DFT results

| crystal | symmetry | system | method | remark | volume [Å³/atom] | experiment |
|---|---|---|---|---|---|---|
| tetragonal GaIn$_2$BSb$_4$ | I$\bar{4}$2m, no. 121 | - | PET-OMAD-S (machine-learned potential) | - | 28.2 | - |
| tetragonal Cu$_2$Au$_9$Mn | P4/mmm, no. 123 | at p = 15 GPa | r2SCAN meta-GGA | - | 15.2 | - |
| trigonal Ga$_2$In$_4$Te$_3$Se$_3$ | P3m1, no. 156 | - | rev-vdW-DF2 | - | 31.1 | - |
| FePt3Ni12 | P4/mmm | at 2 GPa | r2SCAN meta-GGA | - | 11.5 | - |
| orthorhombic Ga$_2$AlN$_3$ | Cmc2$_1$, no. 36 | uniaxial strain ε = -4.5% along [001] | GGA-PBEsol | - | 10.8 | - |
| orthorhombic Ca$_2$Sr$_2$SiGe | Imma, no. 74 | -1.5% biaxial strain parallel to (001) | CHGNet 0.3.0+D3(BJ) (machine-learned potential) | doubtful: it relaxed to a cell whose proportions differ from the given one's by over 8% | 29.9 | - |
| WCo | Pmma | - | DFT-LDA | - | 12.4 | - |
| orthorhombic Mg$_2$BaO$_3$ | Immm, no. 71 | - | HSE06 hybrid DFT | - | 13.2 | - |
| monoclinic TaZr$_2$S$_6$ | C2/m, no. 12 | - | rVV10 | - | 21.9 | - |
| cubic Ga$_4$Co$_4$Fe$_4$NbTa$_3$ | P$\bar{4}$3m, no. 215 | - | PET-OMat-S (machine-learned potential) | - | 13.1 | - |
| hexagonal Al$_4$Pt$_6$CaSr | P6/mmm, no. 191 | - | HSE06 hybrid DFT | - | 17.9 | - |
| triclinic C$_{22}$H$_{19}$NOSe | P1, no. 1 | at p = 2 GPa | MACE-MPA-0+D3(BJ) (machine-learned potential) | - | 9.6 | C22H19NOSe (P1) at ambient pressure: volume 10.32 Å³/atom (100 K, diffraction) |
| InGaSb2 | P4/mmm | - | GGA-PBEsol | - | 25.5 | - |
| orthorhombic Pd$_7$Pt | Cmmm, no. 65 | uniaxial strain ε = +3% along [001] | EAM (force field) | - | 14.8 | - |
| orthorhombic Ag$_2$GeSSe$_2$ | Cmc2$_1$, no. 36 | +1.2% biaxial strain parallel to (001) | GGA-PBEsol | - | 23.9 | - |
| MnGa2S2Se2 | P1 | - | LC-ωPBE | - | 23.0 | - |
| rhombohedral Ga$_3$InSb$_2$As$_2$ | R3m, no. 160 | at p = 8 GPa | r2SCAN meta-GGA | - | 24.5 | - |
| tetragonal Al$_5$Co$_4$Mo | P4/mmm, no. 123 | -1.2% biaxial strain parallel to (001) | GGA-PBEsol | - | 11.9 | - |
| tetragonal Cd$_2$Co$_3$ | P4/mmm, no. 123 | - | GGA-PBEsol | - | 13.8 | - |
| cubic Ar (argon) | Fm$\bar{3}$m, no. 225 | at p = 4.5 GPa | rVV10 | - | 25.2 | - |
| monoclinic C$_5$H$_{11}$NO$_5$ | Cc, no. 9 | at p = 2 GPa | r²SCAN+D3(BJ)-ATM | - | 7.5 | C5H11NO5 (Cc) at ambient pressure: volume 8.36 Å³/atom (122 K, diffraction) |
| orthorhombic ZnGeP$_2$ (zinc germanium phosphide) | Pmn2$_1$, no. 31 | - | AM05 | - | 20.0 | ZnGeP2 (I-42d): volume 20.05 Å³/atom (diffraction) |
| HfZn3Ga3 | R-3m | - | r2SCAN meta-GGA | - | 17.7 | - |
| trigonal Nb$_3$Si$_5$C$_8$ | P3m1, no. 156 | at p = 8 GPa | r2SCAN meta-GGA | - | 11.4 | - |